Calculated properties

Task: estimate the revTPSS result for Mo2Nb in I4/mmm, no. 139.
Answer: volume per atom 16.3 Å³/atom

Q: What does MEAM (force field) give for Ni5Pd3 in Pm, no. 6 (-2.4% biaxial strain in the (001) plane)?
A: The volume per atom is 12.3 Å³/atom.

Task: estimate the PBE+D3(BJ) result for SnSbCl in P3m1.
Answer: volume per atom 29.9 Å³/atom

Task: estimate the LDA result for BeO4S in F-43m, no. 216.
Answer: volume per atom 14.7 Å³/atom
In the lab, BeO4S (I-4) shows a volume of 11.59 Å³/atom (diffraction).

Q: What does rigid-ion Morse (force field) give for GeO6Si2 in C2, no. 5 (+3% biaxial strain in the (001) plane)?
A: The volume per atom is 14.5 Å³/atom.

Task: estimate the PET-OMat-S (machine-learned potential) result for Ga4In3P7 in R3m, no. 160.
Answer: volume per atom 23.2 Å³/atom

Q: What does PET-MAD-S 1.6 (machine-learned potential) give for delta-CsPbI3 in Pnma?
A: The volume per atom is 46.1 Å³/atom.
When it is measured, the volume is 44.51 Å³/atom (295 K, diffraction).

Q: What does revPBE give for HgO2Zn in P3m1, no. 156?
A: The volume per atom is 15.4 Å³/atom.

Task: estimate the SevenNet-0 (machine-learned potential) result for α-CoO4S (+1.2% biaxial strain in the (100) plane).
Answer: volume per atom 11.7 Å³/atom
Measurements on unstrained CoO4S (Pnma) find a volume of 11.45 Å³/atom (diffraction).

Task: estimate the LDA result for AlAuCl4 in R-3m, no. 166.
Answer: volume per atom 19.8 Å³/atom

Task: estimate the LDA result for Y3GaN4 in P3m1 (at 16 GPa).
Answer: volume per atom 13.8 Å³/atom

Task: estimate the RPBE result for MnNiPbRh in F-43m, no. 216.
Answer: volume per atom 16.4 Å³/atom

Q: What does PBE+U give for Na2NiCrF7 in Imma?
A: The volume per atom is 13.0 Å³/atom.
Measurements on Na2NiCrF7 (Imma) find a volume of 12.37 Å³/atom (diffraction).

Q: What does LDA give for Ge2Si in Imm2, no. 44?
A: The volume per atom is 21.0 Å³/atom.

Task: estimate the SevenNet-0 (machine-learned potential) result for AlLa2MnO6 in P4/mmm, no. 123 (at 16 GPa).
Answer: volume per atom 10.8 Å³/atom

Q: What does PBEsol give for In2STe in P4/mbm, no. 127?
A: The volume per atom is 27.5 Å³/atom.

Q: What does MACE-MPA-0 (machine-learned potential) give for AlAs4GaIn2 in R3m, no. 160?
A: The volume per atom is 26.5 Å³/atom.

Q: What does PET-OMat-S (machine-learned potential) give for GeNi4Si3 in Pm, no. 6?
A: The volume per atom is 12.5 Å³/atom.

Task: estimate the PBE+D3(BJ) result for SSe3TaW in P3m1, no. 156 (+1.5% biaxial strain in the (0001) plane).
Answer: volume per atom 20.5 Å³/atom

Task: estimate the SevenNet-l3i5 (machine-learned potential) result for AlBNP in R3m, no. 160.
Answer: volume per atom 11.5 Å³/atom

Task: estimate the r2SCAN result for CuIn in P4/mmm (started as P4/mmm).
Answer: volume per atom 17.0 Å³/atom

Task: estimate the LDA result for NbS3SeW in P3m1, no. 156.
Answer: volume per atom 18.2 Å³/atom

Task: estimate the PBEsol result for TiMoAl4 in Amm2 (+1% biaxial strain in the (010) plane).
Answer: volume per atom 15.3 Å³/atom

Task: estimate the Stillinger-Weber (force field) result for SSeZn2 in P3m1, no. 156 (-2.4% biaxial strain in the (0001) plane).
Answer: volume per atom 20.8 Å³/atom